Calculated properties

## TiMoSi2C4 in P3m1, no. 156, at p = 16 GPa
HSE06 results
D(E) averaged from about 0.2 eV below to about 0.2 eV above E_F: 0.133 states/eV per atom

## Cd2TiO4 in C2/m, no. 12
PBEsol results
calculated E_g: 1.86 eV

## AlN in F-43m, at 1.5 GPa
r2SCAN results
volume per atom: 10.3 A^3/atom
experimental value: AlN (P63mc) at ambient pressure: volume 10.43 Å³/atom (diffraction)

## CsNaTeBr4Cl2 in C2, no. 5
r2SCAN results
remark: doubtful
hole effective mass (harmonic mean over directions): 5.976 m_0

## BaMoO4 in I41/a, no. 88, lattice fixed to that of PbMoO4
DD-RSH-CAM results
calculated E_g: 7.18 eV
experimental value: unstrained BaMoO4 (scheelite, I41/a): optical gap 4.3 eV (powder, solid-state synthesis at 900 C, crystallite size 154 nm, UV-Vis absorption)

## CoPt4Ni in P4/mmm
PBEsol results
magnetic moment: 0.67 μB per atom

## stishovite (SiO2) in P42/mnm
PET-OMAD-S (machine-learned potential) results
G_Hill: 202.7 GPa
VRH Young's modulus: 490.3 GPa
second-order elastic constant C11: 399.6 GPa
second-order elastic constant C12: 192.4 GPa
second-order elastic constant C13: 179.9 GPa
second-order elastic constant C33: 687.0 GPa
experimental value: shear modulus 220 GPa (ultrasonic sound velocities), Young's modulus 536.2 GPa (single crystal, Hill average of measured single-crystal constants), C11 466 GPa (stishovite, Brillouin scattering), C12 199 GPa (single crystal, Brillouin scattering), C13 204 GPa (stishovite, Brillouin scattering), C33 776 GPa (stishovite (rutile structure), 298 K)

## ordered Ga0.4Al0.6P0.2As0.8 in R3m, no. 160
HSE06 results
CBM effective mass: 0.34 m_0